Task: estimate the DFT (PBE) result for a (101)-oriented surface of tetragonal InTe (thickness t = 5.5 Å).
Answer: electron affinity 4.25 eV

Task: estimate the DFT-LDA result for a (10-10)-oriented surface of Zn<sub>3</sub>Si<sub>2</sub>GeN<sub>6</sub> [P31m] (thickness t = 4.7 Å).
Answer: electron affinity 5.01 eV

Task: estimate the DFT (PBE) result for a (110)-oriented surface of rock-salt ZrN [Fm-3m] (thickness t = 9.7 Å) (remark: doubtful: it includes the strain energy of another functional's geometry).
Answer: surface energy 2.58 J m⁻²

Q: What does DFT (PBEsol) give for Fe<sub>2</sub>Co<sub>4</sub>Ni [C2/m]?
A: The net spin moment is 1.73 μB per atom.

Task: estimate the DFT (PBEsol) result for CaCo<sub>2</sub>As<sub>2</sub> [I4/mmm].
Answer: atomic volume 15.8 Å³/atom

Task: estimate the DFT (PBEsol) result for the neutral point defect Ga<sub>In</sub> in InGaO<sub>3</sub> [R-3] (40-atom cell, chemical potentials of the pure elements).
Answer: defect formation enthalpy ΔH<sub>f</sub> -0.47 eV

Q: What does r2SCAN meta-GGA give for the (010) surface of NiSi [Pmmn] (14.6 Å film)?
A: The surface energy is 1.77 J m⁻².

Task: estimate the r2SCAN meta-GGA result for the point defect B<sub>N</sub> (site 3 of 4) in Hf<sub>2</sub>Ti<sub>3</sub>CN<sub>4</sub> [R3m] (doped with 25% boron) (remark: doubtful: the average over energy may be far from the value at the Fermi level itself, and can even change the other way).
Answer: density of states within about 0.4 eV of the Fermi energy 0.350 states/eV per atom

Task: estimate the DFT-LDA result for a (100)-oriented slab of Ta<sub>3</sub>Ga<sub>2</sub> (around 10 Å in thickness).
Answer: work function 4.65 eV

Q: What does DFT-LDA give for the neutral point defect V<sub>Rh</sub> in LiRh [P-6m2] (36-atom simulation cell, Li-rich chemical potentials) (remark: doubtful: it includes the strain energy of another functional's geometry)?
A: The defect formation enthalpy ΔH<sub>f</sub> is 1.83 eV.

Q: What does HSE06 hybrid DFT give for a nanosheet of SnGeSb<sub>4</sub>Te<sub>8</sub>?
A: The electron affinity is 4.05 eV.

Q: What does LAK give for beta-MnO<sub>2</sub>?
A: The density of states within about 0.4 eV of the Fermi energy is 0.029 states/eV per atom and the maximum site-projected spin moment is 2.754 μB.
In the lab, MnO2 (P42/mnm) shows an ordered moment of 2.34 μB (rutile, for Mn, neutron scattering).

Q: What does DFT (PBEsol) give for TaNbCN [P3m1]?
A: The a is 3.232 Å and the unit-cell edge length c is 5.877 Å.

Q: What does DFT-LDA give for a (11-20)-oriented surface of CuPt-ordered InGaP<sub>2</sub> [R3m] (thickness t = 6.0 Å)?
A: The work function is 5.05 eV.

Q: What does r2SCAN meta-GGA give for the (11-20) surface of MgGeN2 [P3m1] (9.6 Å film) (remark: doubtful: it includes the strain energy of another functional's geometry)?
A: The surface energy is 1.26 J m⁻².

Q: What does r2SCAN meta-GGA give for ScAuGe [P6<sub>3</sub>mc]?
A: The a is 4.325 Å and the unit-cell edge length c is 6.916 Å.
When it is measured, a = 4.308, c = 6.846 Å (diffraction).

Q: What does DFT (PBEsol) give for a (110)-oriented surface of RuCoNiAl [F-43m] (thickness t = 4.1 Å)?
A: The work function is 4.72 eV.

Q: What does DFT (PBE) give for a (0001)-oriented slab of Si<sub>3</sub>N<sub>4</sub> (thickness of about 7 Å, with substitution of the outermost N by As)?
A: The theoretical smallest valence-to-conduction band gap at the same k-point is 1.277 eV.

Q: What does DFT (PBE) give for the point defect O<sub>F</sub> in PbFCl [P6<sub>3</sub>/mmc] (doped with 25% oxygen)?
A: The a is 4.171 Å, the unit-cell edge length c is 8.547 Å, the average nearest-neighbor distance at the 3-coordinate dopant site is 2.408 Å and the relative variation of the volume per atom is -1.050 %.

Task: estimate the r2SCAN meta-GGA result for a (11-20)-oriented surface of ZrTiVN<sub>3</sub> [P3m1] (thickness t = 6.1 Å).
Answer: density of states within about 0.2 eV of the Fermi energy 0.450 states/eV per atom

Task: estimate the DFT-LDA result for Bi<sub>4</sub>Sb<sub>4</sub>Se<sub>3</sub>S<sub>3</sub>Te<sub>6</sub> [Pm] (remark: doubtful: the gap is so narrow that the bands may be inverted).
Answer: m<sub>e</sub>* 0.20 m_e

Q: What does MACE-MPA-0 (machine-learned potential) give for HfSiN<sub>2</sub>O [Cm]?
A: The enthalpy of formation is -1.88 eV per atom.

Q: What does DFT-LDA give for RuCuAl<sub>2</sub> [Cmme]?
A: The density of states within about 0.2 eV of the Fermi energy is 0.491 states/eV per atom.

Q: What does SevenNet-l3i5+D3(BJ) (machine-learned potential) give for the point defect Se<sub>N</sub> (next to 6 Al) in Al<sub>3</sub>GaN<sub>4</sub> [Pm-3m] (site fraction 1/16)?
A: The substitutional energy is 5.99 eV.

Q: What does DFT (PBEsol) give for the (111) surface of CuAu3 [Pm-3m] (9.2 Å film)?
A: The work function is 5.11 eV.

Task: estimate the SCC-DFTB (tight binding) result for the (11-20) surface of hcp Ag [P63/mmc] (5.9 Å film).
Answer: theoretical E<sub>gap</sub> 0.00 eV
In the lab, bulk Ag (phase not stated) shows a band gap of 0 eV (a metal, no gap).

Q: What does DFT (PBE) give for the point defect Sb<sub>Ge</sub> (site 1 of 2) in Si<sub>3</sub>CGe<sub>2</sub> [P3m1] (site fraction 1/8)?
A: The density of states within about 0.4 eV of the Fermi energy is 0.162 states/eV per atom.

Task: estimate the DFT (PBEsol) result for K<sub>2</sub>TlBi<sub>3</sub>S<sub>6</sub> [C2/m] (remark: doubtful: it relaxed to a cell whose proportions differ from the given one's by over 8%).
Answer: bulk elastic modulus 44 GPa

Q: What does PW91 give for 1T-CrTe2 [P-3m1]?
A: The density of states within about 0.2 eV of the Fermi energy is 0.467 states/eV per atom, the mean carrier speed at the Fermi energy is 5.650 10⁵ m/s, the spin polarization around the Fermi energy is 43.22 % and the maximum site-projected spin moment is 3.195 μB.

Q: What does DFT-LDA give for Ge<sub>2</sub>Sb<sub>2</sub>S<sub>5</sub> [P-3m1]?
A: The enthalpy of formation is -0.35 eV per atom.

Task: estimate the WC result for the neutral point defect Ga<sub>Sb</sub> (site 1 of 2) in Ga<sub>4</sub>PAsSb<sub>2</sub> [P1] (32-atom cell, chemical potentials of the pure elements) (remark: doubtful: it includes the strain energy of another functional's geometry).
Answer: defect formation enthalpy ΔH<sub>f</sub> 0.89 eV

Task: estimate the DFT (PBEsol) result for the point defect O<sub>C</sub> in Ta<sub>4</sub>CN [P-3m1] (site fraction 1/4) (remark: doubtful).
Answer: substitutional energy -1.09 eV